Calculated properties

crystal	symmetry	case	expt.	method	result
GaAl4N5	Immm	+1.5% uniaxial strain parallel to [010]	-	TM	computed smallest valence-to-conduction band gap at the same k-point 3.767 eV
ZrSiC2	P63mc	-2.25% (0001) biaxial strain	-	GGA-PBEsol	computed smallest valence-to-conduction band gap at the same k-point 0.761 eV
wurtzite HgS	P63mc	-	HgS (red HgS, P3121): band gap = 2.1 eV	revPBE0	computed smallest valence-to-conduction band gap at the same k-point 1.237 eV
TiGeO4	Cmmm	-	-	HSE	computed smallest valence-to-conduction band gap at the same k-point 2.951 eV
Al2AsSb	Pmm2	lattice fixed to that of Ga2AsSb	-	GGA-PBEsol	computed smallest valence-to-conduction band gap at the same k-point 0.527 eV
RbH2SI	Pmma	-	-	GGA-PBEsol	computed smallest valence-to-conduction band gap at the same k-point 3.860 eV
BaMgOS	P63mc	lattice fixed to that of BaCdOS	-	HISS+SOC	computed smallest valence-to-conduction band gap at the same k-point 4.952 eV
Sc4La3BiO12	P1	-	-	r2SCAN+D3(BJ)-ATM	computed smallest valence-to-conduction band gap at the same k-point 3.896 eV
InGa3AsP3	R3m	-	-	HSE	computed smallest valence-to-conduction band gap at the same k-point 1.606 eV
BaTi2O5	Pmmn	-	-	evGW@r2SCAN	computed smallest valence-to-conduction band gap at the same k-point 6.565 eV
Mg3ZnO4	Pmmm	-1% uniaxial strain parallel to [010]	-	HSE	computed smallest valence-to-conduction band gap at the same k-point 5.467 eV
HgHfN2	R-3m	-	-	DFT-LDA	computed smallest valence-to-conduction band gap at the same k-point 1.369 eV
In3GaP4	Pm	-	In0.75Ga0.25P (P63mc): band gap = 1.6 eV (nanostructure, 10 K, photoluminescence assigned to band-to-band emission)	HSE	computed smallest valence-to-conduction band gap at the same k-point 1.431 eV
2H-MoTe2	-	uniaxially strained by +2.25% along [1-100], zero transverse strain	MoTe2 (P63/mmc): smallest direct gap = 1.06 eV (roughly, as the A exciton's energy, at an unstated temperature, by spectroscopic ellipsometry, on exfoliated multilayer flakes)	HSE12s	computed smallest valence-to-conduction band gap at the same k-point 1.184 eV
Sc2GaAl2N5	I-4m2	-	-	HISS	computed smallest valence-to-conduction band gap at the same k-point 4.358 eV
SrSn4Se5	Immm	-2% uniaxial strain parallel to [010]	-	r²SCAN	computed smallest valence-to-conduction band gap at the same k-point 0.318 eV
Li2CaI4	Cmmm	-	-	HSE	computed smallest valence-to-conduction band gap at the same k-point 4.920 eV
Sr2GaNbO6	Fm-3m	-	Sr2GaNbO6 (I4/m): band gap = 3.8 eV (powder, diffuse reflectance)	DD-r2SCANH+SOC	computed smallest valence-to-conduction band gap at the same k-point 5.721 eV
C54 RuAl2	-	-	-	N12-SX	computed smallest valence-to-conduction band gap at the same k-point 1.831 eV
GaAl2B2Sb5	R3m	-1% uniaxial strain parallel to [0001]	-	r2SCAN0	computed smallest valence-to-conduction band gap at the same k-point 0.995 eV; E_strain 1.134 meV/atom; uniaxial stress σ (positive in tension) -1.530 GPa
Pb2CdI6	P-31m	(0001) biaxial strain, ε∥ = -2.25%, ε⊥ = 0	-	DD-RSH-CAM	computed smallest valence-to-conduction band gap at the same k-point 3.783 eV
wurtzite InP	-	[11-20]–[0001] shear strain: +4.5%	InP (P63mc): band gap = 1.42 eV (nanostructure, 300 K, photoluminescence)	HLE16	computed smallest valence-to-conduction band gap at the same k-point 1.162 eV
LiMgAs	F-43m	-	-	DFT-LDA	computed smallest valence-to-conduction band gap at the same k-point 1.790 eV
CuC2N3	Cmcm	-	-	DSH	computed smallest valence-to-conduction band gap at the same k-point 5.736 eV
Al2PSb	Pmc21	+1.2% uniaxial strain along [001]	-	HSE	computed smallest valence-to-conduction band gap at the same k-point 1.485 eV
YZnSbO	P4/nmm	-	-	M06-HF	computed smallest valence-to-conduction band gap at the same k-point 6.158 eV
KRb2InCl6	R-3	lattice fixed to that of Cs2KInCl6	-	TPSSh	computed smallest valence-to-conduction band gap at the same k-point 4.898 eV
SrBi2O6	P-31m	-	-	HSE	computed smallest valence-to-conduction band gap at the same k-point 3.055 eV
RbHS	R3m	-	-	TPSS	computed smallest valence-to-conduction band gap at the same k-point 3.509 eV
antimonselite (Sb2Se3)	-	-1% (010) biaxial strain	unstrained Sb2Se3 (orthorhombic, Pnma): smallest direct gap = 1.17 eV (298 K)	evGW0@r2SCAN	computed smallest valence-to-conduction band gap at the same k-point 1.390 eV
Ba2TlTaO6	Fm-3m	-0.8% uniaxial strain parallel to [001]	-	HSE	computed smallest valence-to-conduction band gap at the same k-point 4.340 eV; E_strain 0.516 meV/atom; uniaxial stress σ (positive in tension) -1.404 GPa
In2AlSb3	P3m1	-	-	HSE12	computed smallest valence-to-conduction band gap at the same k-point 1.095 eV